| Compound | Symmetry | Case | Functional | Remark | Result | lab value |
|---|---|---|---|---|---|---|
| Al₂ZnSe₄ | I4̄2m | - | LDA | - | mean atomic volume 23.0 Å³/atom | Al2ZnSe4 (I-4): volume 23.58 Å³/atom (diffraction) |
| AlCuW | Imma | - | MACE-MPA-0 (machine-learned potential) | - | bulk modulus 216 GPa | - |
| ZnO | - | sheared by +5.4% between the [11̄00] and [112̄0] axes | HSE06 | - | theoretical minimum direct band gap 2.428 eV | unstrained ZnO (P63mc): band gap 3.2 eV (bulk) |
| Ba3PbZr2O9 | P-3m1 | - | r2SCAN | - | theoretical band gap 3.35 eV | - |
| GaCuMn | P6₃/mmc | +1.6% (112̄0) biaxial strain | r2SCAN | - | net magnetization 1.22 μB per atom | - |
| Rh₄Fe | I4/m | - | SOGGA | not the ground state | density of states N(E) averaged over approximately E_F ± 0.4 eV 1.251 states/eV per atom; spin polarisation of the electronic states near the Fermi level 6.03 %; largest on-site spin moment 2.706 μ_B | - |
| PbSbO₂Br | Cmcm | - | HSE06 | - | theoretical band gap 2.81 eV | PbSbO2Br (alloy, I4/mmm): band gap 2.67 eV (UV/Vis diffuse reflectance) |
| InCaSiH | P3m1 | lattice fixed to that of CaInGeH | HISS | - | theoretical band gap 1.06 eV | - |